Computed values

Al2RhRu2Ta [P4mm] / HSE06 (remark: doubtful: it includes the strain energy of another functional's geometry) / formation energy -0.95 eV/atom
Al6Fe8GaIn [Fmmm], NSP calculation / PBEsol / density of states within about 0.4 eV of the Fermi level 1.430 states/eV per atom / energy relative to the ferromagnetic start 38.42 meV per Fe atom
CS2 [Cmce], at 2 GPa / PBEsol+D3 / electron effective mass 0.77 m_e
Ag2GaLa4Pb [R-3m], uniaxial [11-20] strain of +3.6% / MS0 / density of states within about 0.2 eV of the Fermi level 0.960 states/eV per atom
Al6NiTi [C2], uniaxial [100] strain of -0.8% / HSEsol / density of states within about 0.4 eV of the Fermi level 0.287 states/eV per atom / energy relative to the unstrained cell 0.469 meV/atom / uniaxial stress, positive in tension -1.351 GPa
TaIrCu4 [F-43m] / LDA (remark: without LO-TO splitting) / highest zone-center phonon 429 cm-1
boron monoselenide (BSe) [R-3m], pressurized to 3 GPa / r2SCAN+D4 / volume 15.2 Å³/atom
Se8VW3 [P-6m2], biaxial ε_∥ = -0.8%, (10-10) plane / MS0 / largest spin moment on one atom 1.116 μB
Zn6SSe2Te3 [Aem2] / HSE06 / density 5.255 g/cm³ / mean distance to the nearest neighbour 2.488 Å / lattice constant a 12.50 Å / lattice constant b 8.330 Å / lattice constant c 11.72 Å
Ag4Bi3Ca4Sb [I4mm] / r²SCAN / volume 26.6 Å³/atom
AsGaNi2O6 [R3], lattice fixed to that of SbNi2GaO6 / vdW-DF-cx+U / largest spin moment on one atom 1.785 μB
AlNi3S4 [I-42m] / BLYP / density of states within about 0.2 eV of the Fermi level 0.873 states/eV per atom
Ge2N2O [Cmc21], +0.75% uniaxial strain along [100] / HSE06 / lattice constant a 9.421 Å / lattice constant b 5.773 Å / lattice constant c 5.123 Å / density 4.512 g/cm³ / mean distance to the nearest neighbour 1.779 Å / shortest distance from O to its first shell of neighbours 1.754 Å [experiment: Ge2N2O (Cmc21): a = 9.312, b = 5.755, c = 5.105 Å (diffraction, on the paper's own axes)]
Ge2Pb9C5 [R3m] / PET-OMAD-S (machine-learned potential) / lowest optical phonon at the zone centre (negative if imaginary) -69.37 cm⁻¹
Ag2HgSSe3Sn [Cm] / optB88-vdW / volume 28.6 Å³/atom
LuCu2O4 [I41/a], +1% uniaxial strain along [001] / SevenNet-l3i5 (machine-learned potential) / energy relative to the unstrained cell 0.945 meV/atom / uniaxial stress, positive in tension 2.826 GPa
V5Ru4Co [P4/mmm] / PET-OMat-S (machine-learned potential) / bulk modulus 214 GPa
MoO12Sc6 [R-3] / PBEsol0 / calculated smallest direct gap 4.878 eV / shear modulus (Hill average) 83.86 GPa / Young's modulus (Hill average) 219.2 GPa / elastic constant C11 285.5 GPa / elastic constant C12 148.9 GPa / elastic constant C13 123.6 GPa
Co9FeZn2 [P4/mmm] / r²SCAN / density of states within about 0.4 eV of the Fermi level 0.780 states/eV per atom / spin polarisation near the Fermi level -71.37 % / largest spin moment on one atom 2.810 μB
Cs3RbBr4 [Im-3m] / PBEsol / density 4.464 g/cm³ / mean distance to the nearest neighbour 3.648 Å / lattice constant a 8.425 Å / mean distance from the Br site to its 8 nearest neighbours 3.648 Å
AlGa4NP4 [P1] / r²SCAN / volume 18.1 Å³/atom
lanthanum zirconate (La2Zr2O7) [Fd-3m], biaxial ε_∥ = +1.2%, (111) plane / HSE06 / calculated band gap 5.63 eV
B2InN7Sc4 [R-3m], pressurized to 4.5 GPa / PBEsol / volume 9.6 Å³/atom
AgCuS3Sc2Te [Cm] / HSE06 / formation energy -1.17 eV/atom
FeMnNi5Pd [P4/mmm] / PBEsol+DMFT / largest lasting moment of a d shell in the paramagnet 3.489 μB / largest instantaneous moment of a d shell 3.662 μB
LaHfSbO6 [P312] / RPA@r2SCAN / formation energy -2.93 eV/atom
tetragonal chromium monoboride, pressurized to 15 GPa / PBEsol / volume 7.8 Å³/atom [experiment: CrB (Cmcm) at ambient pressure: volume = 8.50 Å³/atom (diffraction)]
BaO3Sb [C2/m], +2.25% axial strain along [001] at fixed cross-section / HSE06 / mean distance to the nearest neighbour 2.201 Å / shortest distance from Sb to its first shell of neighbours 2.011 Å / longest distance from Sb to its first shell of neighbours 2.276 Å
Co3GeTi2 [P6_3/mmc], lattice fixed to that of Hf2Co3Ge / r²SCAN / density of states within about 0.4 eV of the Fermi level 1.160 states/eV per atom
MoPtW2 [R-3m] / PBEsol / density of states within about 0.2 eV of the Fermi level 0.864 states/eV per atom / mean Fermi velocity 4.182 10⁵ m/s
CoFe7 [Pmmm] / PBEsol / formation energy -0.01 eV/atom
ScIn5B2N8 [P3m1] / r²SCAN / volume 13.3 Å³/atom